AM05 gives PtMn (P4/mmm) a density of states within about 0.4 eV of the Fermi level of 0.658 states/eV per atom and a largest spin moment on one atom of 3.412 μB. In the lab, it shows an ordered moment of 4.3 μB (powder, for Mn, 295 K, neutron diffraction).
BEEF-vdW predicts that a neutral Al vacancy (next to 5 Al, 8 Fe and 1 Ta) in TaFe4Al3 (P4/mmm) (32-atom cell) has a density of states within about 0.4 eV of the Fermi level of 0.840 states/eV per atom, a spin polarisation near the Fermi level of -33.24 % and a largest spin moment on one atom of 2.172 μB.
DFT-r2SCAN predicts that Fe5Rh (P-3m1) has a density of states within about 0.4 eV of the Fermi level of 0.568 states/eV per atom, a spin polarisation near the Fermi level of -46.76 % and a largest spin moment on one atom of 2.884 μB.
BEEF-vdW predicts that a tantalum substitutional on molybdenum (Ta_Mo) (8-fold site) in Nb3WMo4 (No. 123) (6.25% Ta substitution) has a density of states within about 0.4 eV of the Fermi level of 0.625 states/eV per atom.
r2SCAN+D3(BJ)-ATM gives a cadmium substitutional on silver (Cd_Ag) in SrMg4AgZn2 (No. 166) (on 1 of 4 sublattice sites) a density of states within about 0.4 eV of the Fermi level of 0.382 states/eV per atom.
DFT-PBEsol predicts that a vanadium substitutional on titanium (next to 12 Co, 2 Ta and 2 Ti) in Ti2TaMoCo8 (No. 25) (on 1 of 4 sublattice sites) has a density of states within about 0.4 eV of the Fermi level of 1.557 states/eV per atom, a spin polarisation near the Fermi level of -8.21 %, a net spin moment of the cell of 4.571 μB and a largest spin moment on one atom of 0.346 μB.
r2SCAN+rVV10 gives CsKPb2Bi2 (No. 8) a density of states within about 0.4 eV of the Fermi level of 0.103 states/eV per atom.
DFT (LDA) gives Rh3Sn (No. 69) a density of states within about 0.4 eV of the Fermi level of 1.104 states/eV per atom.